When GaAlN2 (space group P3m1) (+3.6% [1-100] uniaxial strain) is calculated with HSE06@PBE, the calculated band gap is 3.63 eV. When InS (space group Pnnm) (+1.2% biaxial strain in the (100) plane) is calculated with GLLB-SC, the calculated band gap is 2.38 eV. Experimentally, unstrained InS (Pnnm) has a band gap of 1.9 eV (single crystal, 300 K, optical measurements). When beta-germanium(II) telluride is calculated with DFT-PBEsol, the calculated band gap is 0.32 eV. Experimentally, GeTe (amorphous) has an optical gap of 0.5 eV (300 K, photon energy where absorption coefficient is 100 cm-1, optical absorption). We ran LDA (VWN) on beta-lithium aluminide and found that its calculated band gap is 0.00 eV. As measured, it has a band gap of 0 eV (NaTl type, metallic, no gap). When YPbPS (space group P4/mmm) (+2.4% equibiaxial strain in (001), other strain components zero) is calculated with DFT-r2SCAN, the calculated band gap is 0.00 eV. When aluminum orthotantalate (AlTaO4) (space group Cmmm) is calculated with HSEsol, the calculated band gap is 3.31 eV. When MgHgSe2 (space group P-4m2) is calculated with PBE0, the calculated band gap is 2.06 eV. We ran DFT-PBEsol on TaIr2WO8 (space group Cmm2) (cell parameters taken from TaNb2WO8) and found that its calculated band gap is 0.00 eV.